{"formula": "BaAs", "sg": "P63/mmc", "xc": "optPBE-vdW", "volume [Å³/atom]": 36}
{"formula": "Cd2TaN3", "sg": "C2/m", "case": "+1.6% uniaxial strain along [100]", "xc": "PET-OMAD-S (machine-learned potential)", "volume [Å³/atom]": 12}
{"formula": "β-FeB", "sg": "Pnma", "xc": "GGA-PBEsol", "volume [Å³/atom]": 8, "experiment": "volume 8.23 Å³/atom (300 K, diffraction)"}
{"formula": "RuCo4Cu4", "sg": "I4/mmm", "xc": "HSE06 hybrid DFT", "volume [Å³/atom]": 12}
{"formula": "Sr2YTaO6", "sg": "P21/c", "case": "at p = 4 GPa", "xc": "GGA-PBEsol", "volume [Å³/atom]": 14, "experiment": "Sr2YTaO6 (P21/c) at ambient pressure: volume 14.04 Å³/atom (293 K, diffraction)"}
{"formula": "fcc Ar", "sg": "Fm-3m", "xc": "HSE06+D3", "volume [Å³/atom]": 43}
{"formula": "SeO2", "sg": "P42/mbc", "xc": "r2SCAN+D3(BJ)", "volume [Å³/atom]": 15, "experiment": "volume 14.65 Å³/atom (173 K, diffraction)"}
{"formula": "Nb2RuCu3", "sg": "P63/mmc", "xc": "PET-OMat-S (machine-learned potential)", "volume [Å³/atom]": 14}
{"formula": "KMg3CdP3", "sg": "Pmm2", "xc": "GGA-PBEsol", "volume [Å³/atom]": 23}
{"formula": "Ba3Ga4Ge2", "sg": "C2/m", "case": "(001) plane strained biaxially by -0.75%", "xc": "GGA-PBEsol", "volume [Å³/atom]": 27}
{"formula": "ScCuPb", "sg": "P-62m", "case": "(10-10) plane strained biaxially by +0.8%", "xc": "GGA-PBEsol", "volume [Å³/atom]": 20}
{"formula": "CS2", "sg": "Cmce", "case": "at 2 GPa", "xc": "rev-vdW-DF2", "volume [Å³/atom]": 21}
{"formula": "Pt5Ni7", "sg": "P2", "xc": "MACE-MPA-0 (machine-learned potential)", "volume [Å³/atom]": 13}
{"formula": "Li2CdIn", "sg": "Fm-3m", "xc": "DFT-LDA", "volume [Å³/atom]": 17}
{"formula": "Pd4CdO8", "sg": "R-3m", "xc": "GGA-PBEsol", "volume [Å³/atom]": 14}
{"formula": "double perovskite LiLa2RuO6", "xc": "PET-OMat-S+D3(BJ) (machine-learned potential)", "volume [Å³/atom]": 12, "experiment": "volume 12.20 Å³/atom (diffraction)"}